Simulation summary

AlAsC2Mn4 (P-6m2) by MACE-MPA-0 (machine-learned potential) → bulk modulus B_0 88 GPa
MnCo2Al (Fm-3m), Zn substituting for Co, 1 in 16 by PBEsol → lattice parameter along the a axis 5.647 Å, average of the 8 shortest interatomic distances from the doping site 2.487 Å, relative change in mean atomic volume 1.169 %
BaF6Re (R-3m) by SevenNet-0 (machine-learned potential) → volume 15 Å³/atom
layered perovskite distrontium ruthenate (I4/mmm) by SevenNet-0 (machine-learned potential) → volume 14 Å³/atom [measured: volume = 13.63 Å³/atom (295 K, diffraction)]
Ca9Te2SeC9 (P-62m) by MACE-MPA-0 (machine-learned potential) → volume 20 Å³/atom
Al3PAsSb (P1), Ge substituting for Al (site 6 of 6), 1 in 24 by r2SCAN → lattice parameter along the a axis 4.073 Å, cell parameter along the b axis 7.081 Å, lattice parameter c 10.79 Å, average of the 4 shortest interatomic distances from the doping site 2.559 Å, relative change in mean atomic volume -0.315 %
NaAlPO4F (C2/c), neutral F vacancy, 48-atom cell, from the pure elements by r2SCAN → E_f 7.1 eV
BaWN3 (C2/m), (010) surface, 3.9 Å film by PBEsol → IP 3.0 eV
Mg3Pd2PtZn3 (P-62m) by BEEF-vdW → electronic density of states near the Fermi level (within about 0.4 eV) 0.344 states/eV per atom
AsBiS3 (Pnma), (0 1 0) surface, t_film = 7.5 Å by HSE06 → computed smallest direct gap 1.969 eV
C2HfNTi2 (P3m1), (11-20) surface, t_film = 7.8 Å by r2SCAN → E_surf 3.5 J/m2
CHf2N (P4/nmm) by HSE06 → computed VBM–CBM gap 0.0 eV